First-principles data

Task: estimate the DFT-HSE06 result for W2RuNi (I4/mmm) (remark: doubtful: it includes the strain energy of another functional's geometry).
Answer: E_f 0.06 eV per atom

Q: What does DFT-r2SCAN give for a neutral C-on-N antisite (site 2 of 3) in Hf2Zr4CN5 (Pmmm) (48-atom cell, from the pure elements)?
A: The formation energy E_f is 1.44 eV.

Task: estimate the rMS-RPBEl result for a neutral magnesium vacancy (V_Mg) (site 2 of 3) in Mg5Pd (P4/mmm) (24-atom cell, Pd-rich) (remark: doubtful: it includes the strain energy of another functional's geometry).
Answer: formation energy E_f 1.31 eV

Q: What does DFT-r2SCAN give for Zr3Ta3SiGe2 (P-6)?
A: The E_f is -0.61 eV per atom.

Task: estimate the DFT-r2SCAN result for a copper dopant on a cobalt site (Cu_Co) in Zr2Co6B (Fm-3m) (1 in 24).
Answer: cell length a 7.526 angstrom, average distance from the dopant site to its nearest neighbor 2.039 angstrom and lattice volume change on a per-atom basis 0.192 %

Task: estimate the r²SCAN+rVV10 result for a niobium dopant on a tungsten site (Nb_W) in K2WO3S (P-1) (1 in 4).
Answer: net magnetic moment of the simulation cell (spin only) 1 Bohr magnetons and maximum local spin moment 0.452 Bohr magnetons

Task: estimate the HISS result for a film with its surfaces parallel to the (10-10) planes of Y3PdAl3Si2 (about 12 Å thick (on the ordered crystal's own axes), with Lu for the outermost Y).
Answer: work function Φ 3.17 eV

Task: estimate the DFT (LDA) result for ZrPd3 (I4/mmm) (remark: without LO-TO splitting).
Answer: highest phonon wavenumber at q = 0 (without LO–TO splitting) 197 cm^-1

Task: estimate the WC result for Sc10Ge3Te3 (P31m).
Answer: density of states N(E) averaged over approximately EF ± 0.4 eV 0.821 states/eV per atom

Task: estimate the DFT-r2SCAN result for a neutral magnesium vacancy (V_Mg) (next to 2 Ag, 5 La, 4 Mg and 1 Pt) in Mg4La2PtAg (Amm2) (32-atom cell).
Answer: mean outward relaxation of the nearest neighbours around the defect -0.011 angstrom and max. displacement of host atoms 0.132 angstrom

Task: estimate the DFT-HSE06 result for a neutral indium-on-aluminum antisite (In_Al) in ordered In0.75Al0.25Sb (P3m1) (32-atom cell).
Answer: computed max. energy gap near EF 0.658 eV and computed energy gap between occupied and unoccupied states 0.658 eV

Task: estimate the DFT-PBEsol result for In2Ga13Al9N15P9 (P31m) (close pair) (remark: doubtful: the cells may differ in a second way, such as a distortion that only some of them made, so their differences needn't come from the stated change).
Answer: pair interaction energy (negative = attractive) -0.123 eV

Task: estimate the DFT (LDA) result for the (110) surface of Sc5Co4Cu (P4/mmm) (8.7 Å film).
Answer: density of states N(E) averaged over approximately EF ± 0.2 eV 0.921 states/eV per atom

Q: What does BEEF-vdW give for La8Au6LiCu (Fmm2) (remark: doubtful: it includes the strain energy of another functional's geometry)?
A: The energy of mixing ΔE_mix (reference states: La4Au3Cu and La4Au3Li, both in space group Pmm2) is -1.011 meV atom⁻¹.

Q: What does DFT-r2SCAN give for a rhenium dopant on an aluminum site (Re_Al) in B2 RuAl (1 in 16)?
A: The density of states N(E) averaged over approximately EF ± 0.4 eV is 0.646 states/eV per atom.

Q: What does DFT (LDA) give for Ba2MgRuO6 (Fm-3m) (remark: not the ground state)?
A: The density of states N(E) averaged over approximately EF ± 0.4 eV is 0.511 states/eV per atom, the spin polarisation of the electronic states near the Fermi level is 27.00 % and the maximum local spin moment is 0.826 Bohr magnetons.

Task: estimate the PET-MAD-S 1.6 (machine-learned potential) result for ordered Cd0.8Hg0.2Se0.2Te0.8(1 0 0) surface (Imm2) (9.1 Å film).
Answer: surface energy per unit area 0.26 J/m²

Q: What does optPBE-vdW give for an iron dopant on an arsenic site (Fe_As) in Cu3AsS4 (Pmn21) (1 in 4) (remark: doubtful: it includes the strain energy of another functional's geometry)?
A: The substitutional energy is -0.80 eV.

Q: What does DFT-r2SCAN give for Co3NiCu2 (P-6m2)?
A: The E_f is 0.06 eV per atom.

Task: estimate the BLYP+D3 result for As substituting for Si in RbAu3Si (R3) (1 in 7).
Answer: computed max. energy gap near EF 0.279 eV and computed energy gap between occupied and unoccupied states 0.000 eV

Task: estimate the r²SCAN+rVV10 result for CsO3Cl(11-20) surface (R3m) (9.5 Å film).
Answer: EA 0.78 eV

Task: estimate the DFT-HSE06 result for W2CoRuCu3Ni (C2/m) (remark: doubtful).
Answer: polycrystalline shear modulus in the Voigt-Reuss-Hill approximation 82.27 GPa, aggregate Young's modulus Y (VRH) 218.0 GPa, Voigt-Reuss-Hill Poisson ratio ν_VRH 0.325, polycrystalline longitudinal elastic wave velocity vl 5.050 km s⁻¹, polycrystalline transverse sound velocity 2.571 km s⁻¹ and Debye temperature from elastic constants 365.2 K

Q: What does HISS give for the (001) surface of AmI2 (P21/c) (11.4 Å film)?
A: The computed E_gap is 2.90 eV.

Q: What does DFT-PBEsol give for Mg3La2Co2(1 0 0) surface (C2/m) (14.9 Å film)?
A: The surface energy per unit area is 0.74 J/m².

Task: estimate the DFT-HSE06 result for YTaO4(1 0 0) surface (I41md) (10.4 Å film).
Answer: EA 3.33 eV

Task: estimate the DFT-r2SCAN result for ordered Hf0.5Ti0.5O2 (P2/c) (remark: doubtful: the cells may differ in a second way, such as a distortion that only some of them made, so their differences needn't come from the stated change).
Answer: E_f -3.63 eV per atom
Measurements on HfTiO4 (orthorhombic alpha-PbO2 type, disordered, Pbcn) find a formation enthalpy of -2034 kJ/mol (powder, 298 K, oxide-melt solution calorimetry with tabulated oxide enthalpies).

Q: What does BLYP give for Hf5In3(1 1 0) surface (P4/mmm) (8.7 Å film)?
A: The density of states N(E) averaged over approximately EF ± 0.2 eV is 1.134 states/eV per atom.

Task: estimate the DFT-HSE06 result for PtAu2Zn (I-4m2).
Answer: density of states N(E) averaged over approximately EF ± 0.4 eV 0.208 states/eV per atom

Task: estimate the DFT-PBEsol result for ordered Cd0.6Hg0.4S0.4Te0.6(0 1 0) surface (Cm) (6.6 Å film).
Answer: surface energy per unit area 0.26 J/m²

Q: What does SevenNet-0 (machine-learned potential) give for a lead dopant on an indium site (Pb_In) (site 4 of 4) in In2SiO5 (P-1) (1 in 8)?
A: The substitutional energy is 2.15 eV.

Q: What does DFT-r2SCAN give for Np4SO3 (Pm-3m) (remark: doubtful)?
A: The density of states N(E) averaged over approximately EF ± 0.4 eV is 0.970 states/eV per atom and the spin polarisation of the electronic states near the Fermi level is 52.78 %.

Q: What does TASK give for a neutral oxygen vacancy (V_O) (next to 2 In) in Ba2InO3Br (P4/nmm) (28-atom cell)?
A: The computed max. energy gap near EF is 1.809 eV and the computed energy gap between occupied and unoccupied states is 1.809 eV.